Q: What does DFT (PBE) give for Ni3Cu2Al5 (space group P4/mmm) (+3% uniaxial strain along [110], other dimensions held) (remark: doubtful: the k-mesh, or the interpolation on it, may be too coarse)?
A: The density of electronic states g(E) within roughly 0.2 eV on either side of the Fermi level is 0.279 states/eV per atom.

Task: estimate the DFT (PBEsol) result for orthorhombic CuCo (space group Cmmm).
Answer: average volume per atom 11 Å³/atom

Q: What does MACE-MPA-0 (machine-learned potential) give for trigonal ordered Mo₂Se₀.₅S₀.₅ (space group P-3m1) (remark: doubtful: it includes the strain energy of another functional's geometry)?
A: The enthalpy of formation is 0.1 eV per atom.

Q: What does PBE+D3(BJ) give for monoclinic CrMoO₅S (space group Pm) ((001) in-plane biaxial strain of -1.5%)?
A: The average volume per atom is 17 Å³/atom.

Task: estimate the DFT (PBEsol) result for K2Ag2SeTe (space group P4mm).
Answer: C33 44.14 GPa and C44 11.13 GPa

Q: What does PET-OMat-S (machine-learned potential) give for monoclinic NiRh₅Co₁₀ (space group Pm)?
A: The enthalpy of formation is 0.0 eV per atom.

Task: estimate the SCAN result for rhombohedral ordered Ge₀.₂Si₀.₈C (space group R3m) (external pressure of 10 GPa).
Answer: density of electronic states g(E) within roughly 0.2 eV on either side of the Fermi level 0.137 states/eV per atom

Task: estimate the MACE-MPA-0 (machine-learned potential) result for PdCrO2 (space group R-3m) (+3.6% shear strain between [0001] and [1-100]) (remark: not the ground state).
Answer: elastic strain energy 1.626 meV per atom and τ 1.257 GPa

Q: What does vdW-DF give for willemite-II Si₃N₄ (space group I-43d)?
A: The average volume per atom is 10 Å³/atom.
Experimentally, Si3N4 (P63/m) has a volume of 10.39 Å³/atom (200 K, diffraction).

Task: estimate the WC result for hexagonal Co₆ZrGe₆ (space group P6/mmm) ((11-20) in-plane biaxial strain of +1.6%).
Answer: density of electronic states g(E) within roughly 0.4 eV on either side of the Fermi level 0.816 states/eV per atom, elastic strain energy 8.051 meV per atom and average in-plane normal stress (+ tensile, − compressive) 5.943 GPa

Q: What does SCAN give for monoclinic WTiCN (space group Cm)?
A: The density of electronic states g(E) within roughly 0.4 eV on either side of the Fermi level is 0.376 states/eV per atom.

Task: estimate the DFT-LDA result for trigonal ordered Sn₀.₃₇₅Ge₀.₃₇₅Si₀.₂₅ (space group P3m1).
Answer: average volume per atom 25 Å³/atom

Q: What does PET-OMat-S (machine-learned potential) give for MnFe6Co (space group P4/mmm) (-1% biaxial strain in the (001) plane)?
A: The elastic strain energy is 1.730 meV per atom and the average in-plane normal stress (+ tensile, − compressive) is -2.447 GPa.

Q: What does SevenNet-l3i5 (machine-learned potential) give for rhombohedral Ni₂Cu₃Rh₃ (space group R-3m)?
A: The lowest zone-center optical phonon frequency (negative if imaginary) is 46.64 cm⁻¹.

Q: What does DFT (PBE) give for monoclinic Ga₉NiRh (space group Pc)?
A: The max. atomic spin moment m_s is 0.000 Bohr magnetons.

Q: What does SevenNet-0 (machine-learned potential) give for tetragonal Pb₂MgSr₂O₇ (space group P-42₁m) (remark: without LO-TO splitting)?
A: The highest-frequency Γ mode without LO–TO splitting is 599 cm⁻¹.

Q: What does PET-OMat-S (machine-learned potential) give for α-PbCsBr₃ ((111) in-plane biaxial strain of +1.5%) (remark: without LO-TO splitting)?
A: The highest-frequency Γ mode without LO–TO splitting is 70 cm⁻¹.

Q: What does DFT (PBEsol) give for 8H-SiC (space group P63mc) (started as P63mc)?
A: The theoretical direct band gap is 2.745 eV.
Measurements on SiC (3C, F-43m) find a smallest direct gap of 6.0 eV (298 K).

Q: What does MACE-MPA-0 (machine-learned potential) give for tetragonal Hf₂GeSiO₈ (space group I-4) (external pressure of 12 GPa)?
A: The average volume per atom is 10 Å³/atom.

Q: What does DFT (PBEsol) give for orthorhombic AlGaIn₂Sb₄ (space group Pmm2) ((001) in-plane biaxial strain of +1%)?
A: The elastic strain energy is 1.243 meV per atom and the average in-plane normal stress (+ tensile, − compressive) is 0.641 GPa.

Task: estimate the optB88-vdW result for trigonal Ga₂InSbAs₂ (space group P3m1).
Answer: average volume per atom 28 Å³/atom

Task: estimate the PBE+rVV10L result for monoclinic ordered Al₂Se₁.₅Te₁.₅ (space group P2/m) (remark: doubtful: it includes the strain energy of another functional's geometry).
Answer: enthalpy of formation -0.5 eV per atom

Task: estimate the DFT (PBEsol) result for rhombohedral ordered MnTe₀.₅Se₀.₅ (space group R-3m) (shear strain of +1.5% between the [11-20] and [0001] directions).
Answer: theoretical VBM–CBM gap 0.0 eV
As measured, MnTe0.5Se0.5 (alloy, P63mc) has a band gap of 2.7 eV (film, UV-visible optical transmission).

Q: What does WC give for monoclinic PdCrOSe (space group Pm) (+1.6% strain applied along the [001] axis)?
A: The density of electronic states g(E) within roughly 0.4 eV on either side of the Fermi level is 0.596 states/eV per atom and the max. atomic spin moment m_s is 2.407 Bohr magnetons.